Computed values

ZnCd5Se3Te3 (Pm) by r2SCAN -> direction-averaged hole mass m$_h$ (harmonic mean) 0.236 m_e
Sc$_6$SnTe$_4$S (No. 12) by HSE06 -> formation energy per atom -1.30 eV/atom
CrRu$_8$ (No. 139) by HSE03 (remark: without LO-TO splitting) -> highest phonon wavenumber at q = 0 (without LO–TO splitting) 241 cm⁻¹
Fe$_2$Co (No. 164), under biaxial strain of +2.4% in the (0001) plane, other dimensions fixed by HSE06 -> net spin moment 2.56 μ_B/atom
TaNb2MoS8 (P-6m2), +1.5% uniaxial strain along [1-100] by r²SCAN+D3(BJ) -> atomic volume 19.2 Å^3/atom
RuCuAl (No. 74), under uniaxial strain of +0.5% in the [001] direction by PBEsol -> net spin moment 0.16 μ_B/atom
MgIn$_2$Ga (No. 119) by r2SCAN -> unit-cell parameter a 4.419 Å, c lattice constant 9.125 Å, density ρ 6.031 g/cm^3, ⟨d$_{NN}$⟩ 3.125 Å
Mn$_4$CuC$_2$As (No. 187) by r²SCAN+rVV10 -> mean density of states in a window of roughly ±0.2 eV centred on E$_F$ 0.389 states/eV per atom, spin polarization near the Fermi level -20.20 %, maximum spin magnetic moment on a single atom 2.640 μ_B
Pt$_8$Ge (No. 139) by PBEsol -> formation energy per atom -0.11 eV/atom
SrCaHf$_2$O$_6$ (No. 123) by MACE-MPA-0 (machine-learned potential) -> c$_{44}$ 66.03 GPa, ν (Hill average) 0.274, longitudinal acoustic velocity (polycrystalline average) 6.444 km/s, polycrystalline shear wave velocity 3.596 km/s, Debye characteristic temperature from elastic data 494.6 K
hcp Co by SevenNet-0 (machine-learned potential) -> c$_{44}$ 68.47 GPa, ν (Hill average) 0.169, longitudinal acoustic velocity (polycrystalline average) 4.252 km/s, polycrystalline shear wave velocity 2.682 km/s, Debye characteristic temperature from elastic data 397.9 K; vs lab value: C44 = 78.3 GPa (hcp, single crystal), Poisson's ratio = 0.31 (hexagonal), longitudinal speed of sound = 5.73 km/s (298 K), transverse speed of sound = 3000 m/s, Debye temperature = 385 K (hex)
NaGaCl$_3$Br (No. 8), under uniaxial strain of -3.6% in the [010] direction by G0W0+BSE -> binding energy of the lowest zero-momentum exciton 1.535 eV, energy of the first bright exciton 5.869 eV, refractive index at 589 nm including excitonic effects 1.692
Ta$_2$PtSiGe (No. 87) by HSE06 -> formation energy per atom -0.45 eV/atom
Sr$_3$MgZr$_4$O$_{12}$ (No. 111) by PBEsol -> CBM effective mass 1.05 m_e
2H-NbSe2 (P63/mmc), +2% uniaxial strain along [11-20] by r²SCAN+D3(BJ) -> atomic volume 22.5 Å^3/atom; vs lab value: unstrained NbSe2 (P63/mmc): volume = 21.44 Å³/atom (diffraction)
Mn4CoPtNi4 (P4/m) by LDA (remark: not the ground state) -> mean density of states in a window of roughly ±0.2 eV centred on E$_F$ 1.201 states/eV per atom, spin polarization near the Fermi level 25.05 %, maximum spin magnetic moment on a single atom 2.729 μ_B
Mo3Co3Cu (R3m), at 4 GPa by r2SCAN (remark: doubtful) -> atomic volume 13.1 Å^3/atom
Mn$_3$AlTe$_6$ (No. 6) by LDA (remark: doubtful: it includes the strain energy of another functional's geometry) -> formation energy per atom -0.06 eV/atom
PdGe (No. 63) by LAK (remark: doubtful) -> average Fermi velocity 8.151 10⁵ m/s
B2 VRu (No. 221), at 16 gigapascals by HISS -> atomic volume 12.4 Å^3/atom; vs lab value: VRu (Pm-3m) at ambient pressure: volume = 13.37 Å³/atom (diffraction)
Ag$_7$Al (No. 69) by SevenNet-0 (machine-learned potential) -> Hill shear modulus 15.53 GPa, VRH Young's modulus 44.09 GPa, ν (Hill average) 0.419, longitudinal acoustic velocity (polycrystalline average) 3.492 km/s, polycrystalline shear wave velocity 1.300 km/s, Debye characteristic temperature from elastic data 168.7 K
FeTi$_2$Si$_2$ (No. 127) by PBEsol -> calculated VBM–CBM gap 0.00 eV
Pt$_4$CoNi (No. 129), shear strain of +1.5% between the [110] and [001] directions by PET-OMat-S (machine-learned potential) -> ΔE vs. the undeformed cell 0.969 meV/atom, shear stress 1.461 GPa
tetragonal perovskite SrHfO$_3$, under uniaxial strain of -0.75% in the [110] direction by r2SCAN -> ΔE vs. the undeformed cell 0.741 meV/atom, uniaxial normal stress (compression negative) -2.157 GPa